DFT results

[HSEsol] GdPd₃ in Pm3̄m: total magnetic moment per atom = 1.77 μ_B/atom [experimental value: saturation moment per atom 1.75 μB (cubic AuCu3 type, 1.8 K, isothermal magnetisation)]
[HSE06 hybrid DFT] Sr₂(VO)₃(SeO₃)₅ in Pnma, after r2SCAN+U structural relaxation: calculated smallest direct band-gap energy E_g,dir = 4.00 eV
[PBE0] Sm₄GaSbS₉ in Aea2, based on the r2SCAN crystal structure (remark: 4f levels left out): calculated band gap = 3.77 eV [experimental value: band gap 2.23 eV (orthorhombic)]
[B3LYP] HfB2O5 in P21/c: calculated band gap = 6.49 eV
[HSE06 hybrid DFT] rock-salt rubidium iodide: incompressibility = 10 GPa [experimental value: bulk modulus 10.6 GPa (rocksalt, 293 K)]
[HSEsol] orthorhombic yttrium orthoferrite in Pnma (remark: without LO-TO splitting): ω_max(Γ) = 682 cm-1
[rVV10] hercynite (iron aluminate): spin moment per Fe atom = 3.15 Bohr magnetons
[BLYP] lutetium nickel borocarbide (LuNi₂B₂C) in I4/mmm: total magnetic moment per atom = 0.00 μ_B/atom
[PBE+U] tetragonal dimanganese antimonide in P4/nmm: total magnetic moment per atom = 0.21 μ_B/atom [experimental value: saturation moment per atom 0.633 μB]
[HSE06+D3] rubidium graphite (RbC₈) in Fddd: formation energy per atom = -0.03 eV/atom [experimental value: formation enthalpy -48.5 kJ/mol (from graphite and excess metal)]
[r²SCANh] lanthanum copper oxytelluride (LaCuOTe) in P4/nmm: calculated band gap = 2.17 eV [experimental value: band gap 2.3 eV (ZrCuSiAs type, direct)]
[RPA] η-TiNi₃, based on the r2SCAN crystal structure (remark: from hcp Ti): formation energy per atom = -0.43 eV/atom [experimental value: formation enthalpy -138.8 kJ/mol (298 K)]
[DFT-LDA] empressite (AgTe) (remark: it relaxed far from the starting structure): atomic volume = 24.5 Å3/atom [experimental value: volume 25.74 Å³/atom (diffraction)]
[RPBE] thallium tetrathiophosphate (Tl₃PS₄) in Pnma (remark: it relaxed far from the starting structure): atomic volume = 36.6 Å3/atom [experimental value: volume 26.53 Å³/atom (diffraction)]
[vdW-DF3-opt2] sodium indate (NaInO₂) in R3̄m: unit-cell parameter a = 3.255 angstrom, unit-cell parameter c = 16.350 angstrom [experimental value: a = 3.235, c = 16.35 Å (CsCl2I type)]
[r²SCAN+U] GdFeO3 in Pnma (remark: the highest polar mode's): zone-centre transverse optical phonon frequency = 543 cm-1
[PBE+U] spinel manganese thiochromite: compressional wave velocity v_p = 5.87 km/s, shear sound velocity = 3.00 km/s, Debye temperature = 370 K
[r²SCAN+rVV10] rock-salt calcium selenide: maximum phonon frequency at Γ with the non-analytical term correction = 269 cm-1, ω_LO(q → 0) = 269 cm-1 [experimental value: zone-centre LO phonon 220 cm⁻¹]
[HSE06 hybrid DFT] zinc tungstate (ZnWO₄) in P2/c: maximum phonon frequency at Γ with the non-analytical term correction = 927 cm-1
[HSEsol] Na2MoO4 in Fd-3m: ε_s = 6.2 [experimental value: static permittivity 4.1 (α, ceramic, at 13.394 GHz, sintered at 660 °C)]
[revPBE+D3] BaPd(IO₃)₄ in P1: atomic volume = 16.7 Å3/atom [experimental value: volume 16.60 Å³/atom (293 K, diffraction)]
[r²SCANh] diamond cubic silicon in Fd3̄m, based on the r2SCAN crystal structure: calculated smallest direct band-gap energy E_g,dir = 3.24 eV [experimental value: smallest direct gap 3.5 eV (approximate value)]
[r2SCAN meta-GGA] rhombohedral antimony(III) telluride: isotropic shear modulus = 14.6 GPa, E_iso = 35.6 GPa, Poisson coefficient ν in the isotropic approximation = 0.222, C11 = 68.4 GPa, C12 = 16.9 GPa, C13 = 10.6 GPa [experimental value: shear modulus 18 GPa (polycrystal, 300 K, resonant ultrasound), Young's modulus 45 GPa (polycrystal, 300 K, resonant ultrasound)]
[DFT (PBEsol)] Na₂ZnGe₂S₆ in Cc: calculated band gap = 2.22 eV [experimental value: band gap 3.25 eV]
[BLYP] hcp technetium in P6₃/mmc: C33 = 476 GPa, C44 = 104 GPa, C66 = 120 GPa
[LC-ωPBE] Ba2YInSe5 in Cmc21, on the r2SCAN+rVV10 structure: calculated smallest direct band-gap energy E_g,dir = 6.62 eV [experimental value: band gap 2.31 eV (powder, diffuse reflectance)]
[r²SCANh] beta-SrCN2 in R-3m, on the r2SCAN structure: calculated band gap = 4.21 eV
[RPBE] inverse spinel nickel ferrite in Imma: unit-cell parameter a = 5.969 angstrom, b-axis length = 5.990 angstrom, unit-cell parameter c = 8.383 angstrom
[r²SCAN0] Ag2In2GeSe6 in Cc: formation energy per atom = -0.57 eV/atom
[DFT (PBE)] Pb₇Bi₄Se₁₃ in C2/m: atomic volume = 30.4 Å3/atom [experimental value: volume 28.43 Å³/atom (100 K, diffraction)]
[MS2] potassium hydride (KH) in Fm3̄m: atomic volume = 22.6 Å3/atom [experimental value: volume 23.15 Å³/atom (diffraction)]
[rev-vdW-DF2] uranium disilicide (USi₂) in I4₁/amd: atomic volume = 17.9 Å3/atom [experimental value: volume 18.14 Å³/atom (diffraction)]